## β-Si3N4 (P63/m)
DFT (PBEsol) results
volume: 10.5 Å³ per atom
expt.: volume 10.40 Å³/atom (295 K, diffraction)

## CdHgSe2 (R3m), -2% biaxial strain in the (0001) plane
DFT-LDA results
volume: 27.4 Å³ per atom

## CaF2 (Fm-3m)
DFT (PBE) results
volume: 13.9 Å³ per atom
expt.: volume 13.59 Å³/atom (diffraction)

## Ga2Al2NAs3 (Cm)
PET-OMat-S (machine-learned potential) results
volume: 20.1 Å³ per atom

## PtNiAl2 (Pmn21), -1% biaxial strain in the (100) plane
DFT (PBEsol) results
volume: 13.4 Å³ per atom

## Ba2RuTaO6 (Fm-3m)
MACE-MPA-0 (machine-learned potential) results
volume: 13.8 Å³ per atom

## Pb2ZrTiO6 (P4mm)
PBEsol+U results
volume: 13.6 Å³ per atom

## Sb2MnFeO6 (R3), +1% uniaxial strain along [0001]
SevenNet-l3i5 (machine-learned potential) results
volume: 13.3 Å³ per atom

## rock-salt SrTe (Fm-3m)
DFT (PBEsol) results
volume: 36.2 Å³ per atom

## TaVS5 (Pm), at 6 GPa
DFT (PBEsol) results
volume: 17.5 Å³ per atom

## Cs2PdCl6 (Fm-3m)
r2SCAN meta-GGA results
volume: 30.4 Å³ per atom

## CsVMo2O8 (P-3m1), at 8 GPa
MACE-MPA-0 (machine-learned potential) results
volume: 16.6 Å³ per atom
expt.: CsVMo2O8 (P-3m1) at ambient pressure: volume 18.45 Å³/atom (diffraction)

## CoAg3 (P-6m2), -2% biaxial strain in the (0001) plane
MACE-MPA-0 (machine-learned potential) results
volume: 16.0 Å³ per atom

## AlB5N6 (Cm), at 16 GPa
PET-OMAD-S (machine-learned potential) results
volume: 6.3 Å³ per atom

## hexagonal Co2Ge (P63/mmc)
DFT (PBE) results
volume: 11.7 Å³ per atom

## RuNiGe2 (P4/mmm), +3% biaxial strain in the (001) plane
WC results
volume: 13.6 Å³ per atom